r²SCAN+rVV10 predicts that ScIn3Ti2Se10 (scandium indium titanium selenide) in C2/m has an energy of formation of -1.0 eV per atom.
HSE06 predicts that spinel MgGa2O4 in Fd-3m (temperature: 300) has a lattice thermal conductivity in its best direction at 300 K by the Boltzmann equation in HSE06 of 22.27 W/(m K), a mean lattice thermal conductivity with one isotope of each element at 300 K by the Boltzmann equation in HSE06 of 22.50 W/(m K), a share of the heat-carrying phonons' scattering that is by four-phonon collisions at 300 K by the Boltzmann equation in HSE06 of 3.6 %, a free path beyond which half of the heat is carried at 300 K by the Boltzmann equation in HSE06 of 148.6 nm, a lattice thermal conductivity along a at 300 K by the Boltzmann equation in HSE06 of 22.27 W/(m K) and a lattice thermal conductivity along b at 300 K by the Boltzmann equation in HSE06 of 22.27 W/(m K). Measurements on MgGa2O4 (Fd-3m) find a thermal conductivity of 16.26 W/(m K) (spinel, single crystal, 298 K).
PBE0 gives ErReO5 (erbium rhenium oxide) in I-4 (remark: without LO-TO splitting) a top optical phonon of 1068 cm⁻¹.
HSE06 gives CaZnGaSi5As2 in P-3m1 a computed least direct gap of 1.41 eV.
the Boltzmann equation for a metal (on r²SCAN's electron-phonon coupling, with PBEsol's spin-orbit correction) predicts that Zr2SnGeTe2 in P4/nmm (spin-orbit: if heavy) has a phonon-limited resistivity at 300 K in r2SCAN, with any correction for spin-orbit coupling of 47.50 μΩ cm, a phonon-limited resistivity at 300 K along the best direction of 33.04 μΩ cm, a ratio of the highest to the lowest resistivity by direction of 11.51, a mean free path of electrons at 300 K in r2SCAN, with any correction for spin-orbit coupling of 12.2 nm, a Drude lifetime of the electrons at 300 K in r2SCAN, with any correction for spin-orbit coupling of 23.5 fs and a resistivity at 300 K of a square wire 8 nm wide in r2SCAN, with any correction for spin-orbit coupling of 84.0 μΩ cm.
Boltzmann equation in PET-MAD, on a structure that the potential relaxed and DFT didn't gives Cd2Sn3O8 (cadmium tin oxide) in C2/m (temperature: 300) a share of the lattice thermal conductivity that is tunnelling between modes at 300 K by the Boltzmann equation in a learned potential of 3.52 %, a share of the heat-carrying phonons' scattering that is by four-phonon collisions at 300 K by the Boltzmann equation in a learned potential of 5.4 %, a free path beyond which half of the heat is carried at 300 K by the Boltzmann equation in a learned potential of 67.7 nm, a lattice thermal conductivity along a at 300 K by the Boltzmann equation in a learned potential of 6.63 W/(m K), a lattice thermal conductivity along b at 300 K by the Boltzmann equation in a learned potential of 8.67 W/(m K) and a lattice thermal conductivity along c at 300 K by the Boltzmann equation in a learned potential of 10.52 W/(m K).
r2SCAN predicts that B2 TiCo in Pm-3m (no spin) has an energy of formation of -0.2 eV per atom. In the lab, TiCo (Pm-3m) shows a formation enthalpy of -82.6 kJ/mol (298 K, direct synthesis calorimetry).
Boltzmann equation in r²SCAN gives Cu2GaAlSe4 (copper gallium aluminum selenide) in I-4 (temperature: 300) a mean lattice thermal conductivity in r2SCAN at 300 K of 7 W/(m K), a lattice thermal conductivity in its worst direction at 300 K by the Boltzmann equation in r2SCAN of 6.94 W/(m K), a ratio of the best direction's lattice thermal conductivity to the worst's at 300 K by the Boltzmann equation in r2SCAN of 1.02, a mean width of the phonons, as a share of their frequency, at 300 K by the Boltzmann equation in r2SCAN of 1.70 % and a share of the lattice thermal conductivity that is tunnelling between modes at 300 K by the Boltzmann equation in r2SCAN of 1.45 %.
r²SCAN+rVV10 gives CuCo2P2N5 in Cmc2_1 an energy of formation of -0.3 eV per atom.
r2SCAN gives Bi2O2(SO4) in C2/c a density of 7.69 g/cm³, an energy above competing phases of -46 meV/atom and a cohesive energy of 4.18 eV/atom.
r2SCAN gives Al2Ti3Si2O13 in P312 a shear modulus of 94 GPa and a Young's modulus of 242 GPa.
r²SCAN+U gives Bi3Mn4InO14 (bismuth manganese indium oxide) in R32 a net moment of 0.0 μB per atom.
r2SCAN gives SrPbLa2Ni2Ru2O12 in P1 a bulk modulus of 161 GPa.
r2SCAN predicts that a (01-12)-oriented surface of MgCN2 in R-3m has an ionization potential of 5.7 eV.
PBEsol gives Co2NiGaGe2 (cobalt nickel gallium germanide) in Cmmm a bulk modulus of 170 GPa.
HSE06 gives PbBiCuTeSe2 in Pnma a computed band gap of 0.8 eV.
r2SCAN predicts that a (210)-oriented surface of orthorhombic CaGeO3 perovskite has a surface energy of 1.3 J/m².
r2SCAN predicts that ScMg3Al4B16 (scandium magnesium aluminum boride) in P6/mmm has a density of 3.08 g/cm³, an energy above competing phases of 11 meV/atom, a cohesive energy of 5.36 eV/atom and a states at Fermi level of 0.08 per eV per atom.
r2SCAN predicts that ordered PaSn2.5Ge0.5 in P4/mmm has a volume of 24 Å³ per atom.
Boltzmann equation in the hybrid HSE06 predicts that GaV2O4F in C2/m (temperature: 300) (remark: without scattering by spins, k-mesh untested) has a mean lattice thermal conductivity at 300 K by the Boltzmann equation in HSE06 of 16.95 W/(m K), a lattice thermal conductivity in HSE06 at 300 K in the worst direction of 6.50 W/(m K) and a ratio of the lattice thermal conductivity in HSE06 at 300 K in the best direction to that in the worst of 5.
r²SCAN+rVV10 gives B-V2O5 in C2/c (temperature: 300) a lattice thermal conductivity along c at 300 K by the Boltzmann equation in r2SCAN of 7.06 W/(m K). Experimentally, V2O5 (Pmmn) has a thermal conductivity of 4.4 W/(m K) (298 K).
a learned potential, at 300 K with vibrations, on a structure that the potential relaxed and DFT didn't predicts that MgMnO2 (magnesium manganese oxide) in R-3m has a volume at 300 K with vibrations by a learned potential of 10.17 Å³ per atom.
r2SCAN predicts that CdV4O11 (cadmium vanadium oxide) in C2/m has a density of 3.69 g/cm³, an energy above competing phases of 14 meV/atom and a cohesive energy of 5.55 eV/atom.
r2SCAN predicts that OsIr2ZnGa2Ge2 in P-4n2 has a volume of 15 Å³ per atom.
phonons alone in PBEsol, with the spins held in order, at 300 K gives KMn2As2 (potassium manganese arsenide) in I4/mmm (remark: relaxed again to a volume 10% smaller than its try's) a phonon-limited resistivity at 300 K of 85.24 μΩ cm and a phonon-limited mean free path of electrons at 300 K of 4.0 nm.
r2SCAN gives CsBa2SiO4F in I4/mcm a density of 5.45 g/cm³, an energy above competing phases of 61 meV/atom and a cohesive energy of 5.50 eV/atom.
r2SCAN predicts that the Ba-Bi compound BaBi2 in I4/mmm has a width of the hyperbolic range of photon energy of 2.36 eV, a chroma C* of 4, a lightness L* of 85, a redness a* of 1, a yellowness b* of 4 and a least plasma energy over polarisations of 1.68 eV.
r2SCAN gives a (001)-oriented surface of Mn2Fe2AsSe2 in P4/nmm a work function of 4.1 eV.
r²SCAN+rVV10 gives CdPo in F-43m an energy of formation of -0.3 eV per atom.
r²SCAN+D4 predicts that AlSi3Te6 in P312 has a density of 5.05 g/cm³, an energy above competing phases of 66 meV/atom and a states at Fermi level of 0.37 per eV per atom.
r2SCAN predicts that MgMo2N3 (magnesium molybdenum nitride) in P6_3/mmc has a logarithmic mean energy of the phonons that couple of 37.3 meV, a London penetration depth without defects in r2SCAN of 70 nm, a coherence length without defects in r2SCAN of 56 nm, a spread of the superconducting gap over the Fermi surface in r2SCAN of 22 % and a product of λ and the phonons' mean square energy in r2SCAN of 1167 meV².
r2SCAN gives Re2B (rhenium boride) in P6_3/mmc a density of 17.74 g/cm³, an energy above competing phases of 48 meV/atom, a cohesive energy of 7.32 eV/atom and a states at Fermi level of 0.52 per eV per atom.